Simulation summary

Hf3IrAu2Al3 (10-10) (space group P-62m), film 5.8 angstroms in thickness
functional: LDA
E_vac − EF: 3.5 eV

D022 TaPd3 (space group I4/mmm), Mn at the Pd position (site 1 of 2), 1-in-27 replacement
functional: GGA-PBEsol
substitutional energy: 1.1 eV

Pb2CdO2Cl2 (space group C2/m)
functional: r2SCAN+rVV10
lattice parameter a: 12.29 Å
b-axis length: 3.808 Å
unit-cell parameter c: 7.676 Å
mass density: 6.984 g cm⁻³
average nearest-neighbour interatomic distance: 2.359 Å
average distance between Cl and its 2 nearest neighbours: 2.731 Å
observed: a = 12.392, b = 3.804, c = 7.658 Å (on the paper's own axes)

HfTe4 (110) (space group P4/mcc), film 13.8 angstroms in thickness
functional: WC
E_vac − EF: 4.3 eV

Rh3CuAl2 (space group P4/mmm)
functional: TM
average DOS within approximately ±0.4 eV of the Fermi level: 0.583 states/eV per atom

HgGa2Se3Te (space group P1), Ag at the Hg position, 1-in-5 replacement
functional: WC
remark: doubtful: it includes the strain energy of another functional's geometry
substitutional energy: 1.1 eV

CaYPt2, (110) film, thickness ≈ 10 Å, indices referred to the ordered cell, Cd substituted for the outermost Ca
functional: r²SCAN
E_vac − EF: 3.7 eV

Ba8Bi5Te (space group I-4), Sb at the Bi position (site 2 of 2), 1-in-10 replacement
functional: r²SCAN
average DOS within approximately ±0.4 eV of the Fermi level: 0.707 states/eV per atom

Rb2Cd2OSe2 (space group C2/m)
functional: evGW@r2SCAN
theoretical widest DOS gap near the Fermi level EF: 2.667 eV
theoretical HOMO-LUMO gap: 2.667 eV

beta-SrHN (010), film 9.7 angstroms in thickness
functional: LDA
electron affinity: 1.1 eV

Ba2AuO4 (space group I4/mmm)
functional: HSE12s
theoretical band gap: 0.0 eV

YGaF6 (space group Fm-3m)
functional: HSE06
remark: doubtful
directionally averaged hole effective mass (harmonic mean): 3.805 m_e

VTaO4 (space group P2/c), neutral O interstitial, 24-atom simulation cell, with respect to the elemental phases
functional: r2SCAN+D3(BJ)
E_form: 1.0 eV

HfPd3 (space group Pm-3m)
functional: r²SCAN
lattice parameter a: 3.981 Å

Hf3Zr2N4 (110) (space group C2/m), film 9.0 angstroms in thickness
functional: r²SCAN
surface energy: 2.6 J m-2

YTiPt (space group P-62m)
functional: mBEEF
average DOS within approximately ±0.4 eV of the Fermi level: 0.967 states/eV per atom